DFT results

| crystal | symmetry | case | method | remark | result | experiment |
|---|---|---|---|---|---|---|
| CsCl-type thallium monoiodide | - | - | vdW-DF3-opt2 | - | a-axis length 4.188 Å | a = 4.2 Å (CsCl type, 298 K) |
| wurtzite MgTe | P63mc | - | PBE0 | - | formation enthalpy -1.06 eV/atom | formation enthalpy -208 kJ/mol (wurtzite (B4), 298 K) |
| potassium cyanide (KCN) | Pmmn, #59 | - | revPBE | - | G (polycrystalline average) 4.33 GPa; aggregate Young's modulus 11.6 GPa; isotropic transverse contraction ratio 0.338 | - |
| fluorite-type lutetium dihydride | Fm-3m, #225 | - | B3LYP | - | cell volume per atom 10.8 Å^3/atom | volume 10.62 Å³/atom (diffraction) |
| Na5Al3F14 | P4/mnc | - | PET-MAD (a learned potential that was trained on r2SCAN), at its own relaxed structure and not DFT's | - | cell volume per atom 11.4 Å^3/atom | volume 11.63 Å³/atom (diffraction) |
| chalcocyanite (cupric sulfate) | - | - | rev-vdW-DF2 | - | formation enthalpy -1.11 eV/atom | formation enthalpy -184.36 kcal/mol (chalcocyanite) |
| sphalerite zinc monoselenide | - | - | BEEF-vdW | - | cell volume per atom 24.1 Å^3/atom | volume 22.76 Å³/atom (diffraction) |
| rock-salt barium monosulfide | - | - | r2SCAN | - | computed minimum vertical gap between the valence and conduction bands 2.69 eV | smallest direct gap 3.94 eV (NaCl structure, 2 K, at X) |
| chalcopyrite magnesium silicon diphosphide | - | - | optB88-vdW | - | formation enthalpy -0.49 eV/atom | - |
| scacchite (manganous chloride) | R-3m, #166 | - | r2SCAN+rVV10 | - | formation enthalpy -1.67 eV/atom | formation enthalpy -482 kJ/mol (298 K) |
| Tl2CdSnSe4 | I-42m, #121 | on the r2SCAN+rVV10 structure | LC-ωPBE | - | computed minimum vertical gap between the valence and conduction bands 5.06 eV | band gap 1.39 eV (optical) |
| full-Heusler Ru2VSi | - | - | BEEF-vdW | - | local spin moment on V 0.86 μB | - |
| YGa | Cmcm, #63 | - | r2SCAN+D3 | - | a-axis length 4.297 Å; b-axis lattice constant 10.816 Å; lattice parameter c 4.050 Å | a = 4.302, b = 10.86, c = 4.073 Å (diffraction, on the paper's own axes) |
| hexagonal lanthanum sesquioxide | P-3m1, #164 | - | HSE06+D3 | - | formation enthalpy -3.61 eV/atom | formation enthalpy -1793.7 kJ/mol, or -3.7181 eV/atom (A-type, 298 K) |
| cubic Laves phase CePt2 | - | - | PBE | - | local spin moment on Ce 0.78 μB | - |
| CsYTe3O8 | R-3 | - | HSEsol | - | cell volume per atom 16.8 Å^3/atom | volume 17.48 Å³/atom (298 K, diffraction) |
| lime (CaO) | - | on the r2SCAN structure | r2SCAN with independent particles and G0W0's gap, where absorption reaches 1 per μm | by direct transitions alone, 0.45 eV above the indirect gap | computed optical (excitonic) gap 6.90 eV | band gap 7.0 eV |
| FeB-type MnB | Pnma | - | MS2 | - | cell volume per atom 8.2 Å^3/atom | volume 8.58 Å³/atom (diffraction) |
| manganese selenophosphate (MnPSe3) | R-3, #148 | - | LAK | - | computed bandgap 2.03 eV | band gap 2.27 eV (rhombohedral van der Waals layered, optical absorption) |
| 1T-nickel ditelluride | - | - | optB86b-vdW | - | magnetization M 0.00 μB per atom | - |
| Na2WO4 | Fd-3m | - | r2SCAN+D4 | - | cell volume per atom 13.3 Å^3/atom | volume 13.59 Å³/atom (298 K, diffraction) |
| IrO2 | P42/mnm | - | r2SCANh | - | a-axis length 4.484 Å; lattice parameter c 3.152 Å | a = 4.498, c = 3.154 Å (tetragonal) |
| calcium magnesium disilicate diopside | - | - | RPBE | - | bulk modulus B_0 86 GPa | bulk modulus 108 GPa (diopside, single crystal, 298 K) |
| MnP-type nickel monosilicide | Pnma, #62 | - | r2SCANh | - | bulk modulus B_0 188 GPa | bulk modulus 165 GPa (powder, 300 K, synchrotron X-ray diffraction in a diamond anvil cell) |
| trirutile zinc antimonate | - | on the r2SCAN structure | r2SCAN with independent particles and HSE06's gap, where absorption reaches 1 per μm | - | computed optical (excitonic) gap 3.55 eV | band gap 3.31 eV (single crystal, 295 K, UV-vis absorption edge) |
| rock-salt AgF | Fm-3m | - | r2SCAN+D4 | - | a-axis length 4.900 Å | a = 4.93 Å (NaCl type) |
| rock-salt rubidium iodide | - | - | revPBE+D3 | - | highest Γ phonon frequency (with NAC) 102 cm⁻¹; ω_LO(q → 0) 102 cm⁻¹ | zone-centre LO phonon 103 cm⁻¹ (infrared reflectivity oscillator fit) |
| PbVO3Cl | Pnma, #62 | on the r2SCAN+rVV10 structure | B3LYP | - | computed bandgap 3.50 eV | band gap 2.25 eV (powder, diffuse reflectance) |
| ZrCl3 | P63/mcm | - | rev-vdW-DF2 | - | computed bandgap 0.00 eV | - |
| rock-salt titanium(III) nitride | Fm-3m, #225 | - | r2SCAN+D4 | - | G (polycrystalline average) 208 GPa; aggregate Young's modulus 507 GPa; isotropic transverse contraction ratio 0.220; elastic tensor component C11 637 GPa; elastic tensor component C12 133 GPa; elastic tensor component C13 133 GPa | shear modulus 210 GPa (polycrystal, 298 K), Young's modulus 350 GPa, Poisson's ratio 0.19 (polycrystal, 298 K), C11 625 GPa (cubic), C12 165 GPa (cubic) |
| 2H-tungsten(IV) selenide | P63/mmc, #194 | on the r2SCAN+rVV10 structure | DD-r2SCANH with spin-orbit coupling | - | computed bandgap 1.43 eV | band gap 1.2 eV (layer-type) |
| ammonium chloride (NH4Cl) | P-43m, #215 | - | rVV10 | - | cell volume per atom 9.3 Å^3/atom | - |